Computed values

| formula | space group | case | functional | remark | result | measured |
|---|---|---|---|---|---|---|
| Eu1 Se1 Sn1 Te1 | I-4m2, #119 | - | MACE-MPA-0 (machine-learned potential) | - | lowest zone-centre optic mode frequency (negative when imaginary) -65.71 1/cm | - |
| Ag4 Ba1 Mg6 | P-6m2, #187 | - | MACE-MPA-0 (machine-learned potential) | - | shear modulus (VRH average) 19.38 GPa; Hill-averaged Young's modulus 49.96 GPa; single-crystal elastic constant C11 63.17 GPa; single-crystal elastic constant C12 28.66 GPa; single-crystal elastic constant C13 28.14 GPa; single-crystal elastic constant C33 59.08 GPa | - |
| Cr5 Pb1 | Cmmm, #65 | - | DFT (r2SCAN) | - | density 9.840 g/cm^3; mean nearest-neighbour distance 2.488 Å; a-axis length 4.115 Å; cell length b 9.223 Å; lattice constant c 4.154 Å; average distance from the Pb site to its 14 nearest neighbors 2.777 Å | - |
| Cd1 I3 | C2, #5 | biaxial ε<sub>∥</sub> = +1.6%, (100) plane | hybrid DFT (HSE06) | - | calculated E<sub>gap</sub> 2.8 eV | - |
| C<sub>14</sub>H<sub>12</sub>N<sub>2</sub>O<sub>4</sub> | P-1, #2 | under 1.5 GPa pressure | r2SCAN+D3(BJ) | doubtful: the cell's symmetry or starting geometry may have kept it from a lower structure | volume per atom 8 Å^3/atom | C14H12N2O4 (P-1) at ambient pressure: volume = 9.71 Å³/atom (173 K, diffraction) |
| ordered ZnSn<sub>0.5</sub>Si<sub>0.5</sub>O<sub>3</sub> | R3, #146 | - | DFT (PBEsol) | - | average electron effective mass 0.25 m₀ | - |
| Mg2 Pt4 Si4 Sr1 | I-42m, #121 | under 5 GPa pressure | hybrid DFT (HSE06) | - | calculated E<sub>gap</sub> 0.0 eV | - |
| ZrSn2Te6 | P-31c | - | rev-vdW-DF2 | - | average DOS within approximately ±0.4 eV of the Fermi level 0.732 states/eV per atom | - |
| Fe6 Ir1 Pt1 Ti8 | I4/mmm, #139 | biaxial ε<sub>∥</sub> = -1%, (110) plane | r2SCAN+rVV10 | - | average DOS within approximately ±0.4 eV of the Fermi level 0.725 states/eV per atom | - |
| La4PtO8 | Cmmm | - | DFT (r2SCAN) | - | average electron effective mass 0.60 m₀ | - |
| RbNa2Li3P2 | R-3m | - | PBEsol+D3(BJ) | - | E<sub>f</sub> -0.4 eV/atom | - |
| Co2 O3 Sr1 | Cmmm, #65 | - | LAK | doubtful | largest on-site spin moment 1.003 μB | - |
| ordered Sn<sub>0.75</sub>Ge<sub>0.25</sub>Te | Fmmm, #69 | - | TPSSh | - | calculated E<sub>gap</sub> 0.2 eV | - |
| Cd1 O6 S1 Ti1 | P-31c, #163 | - | DFT (PBEsol) | - | average electron effective mass 1.01 m₀ | - |
| Mn1 Se2 Te2 Zn3 | Cmm2, #35 | - | SevenNet-l3i5 (machine-learned potential) | not the ground state | bulk modulus B<sub>0</sub> 24 GPa | - |
| Ni<sub>2</sub>SiO<sub>4</sub> spinel | - | biaxial ε<sub>∥</sub> = +2%, (001) plane | r2SCAN+rVV10 | - | largest on-site spin moment 1.668 μB | Ni2SiO4 (Pnma): ordered moment = 2.08 μB (for Ni, the larger of two sites' moments, at 2 K, by neutron diffraction, on a powder) |
| Bi1 La1 O6 Pb1 Zr1 | R3, #146 | - | DFT (PBEsol) | - | median optical transition energy 6.129 eV | - |
| In1 Ir2 Y1 | P6<sub>3</sub>/mmc, #194 | - | DFT (r2SCAN) | - | E<sub>f</sub> -0.5 eV/atom | - |
| Cs2NbVS4 | P-6m2 | - | TM | - | volume per atom 21 Å^3/atom | - |
| ordered In<sub>0.75</sub>Ga<sub>0.25</sub>Se<sub>0.75</sub>S<sub>0.25</sub> | Cm, #8 | biaxial ε<sub>∥</sub> = -2%, (100) plane | v2-sregTM | - | calculated lowest direct band-gap energy E<sub>dir</sub> 1.372 eV | - |
| Al1 Pt2 Ti1 | Fm-3m, #225 | - | DFT (LDA) | - | average DOS within approximately ±0.2 eV of the Fermi level 0.851 states/eV per atom; average electron speed at the Fermi level 3.868 10⁵ m/s | - |
| O3 Sn1 Sr1 | Imma, #74 | [010] axis strained uniaxially by +2.4% | hybrid DFT (HSE06) | - | maximum distance from Sn to its first-shell neighbors 2.099 Å; average strain perpendicular to the loading direction -0.551 % | - |
| Bi1 La5 Se4 | I4/m, #87 | - | PET-OMat-S (machine-learned potential) | - | volume per atom 30 Å^3/atom | - |
| As1 Ni5 Tl1 | P4/mmm, #123 | lattice parameters set to Ni<sub>5</sub>AlAs values | PBEsol+DMFT | - | maximum dynamically screened moment of a d shell in the paramagnetic state 0.041 μB; largest equal-time local magnetic moment of any d shell 0.965 μB; quasiparticle mass enhancement 1/Z 1.335 | - |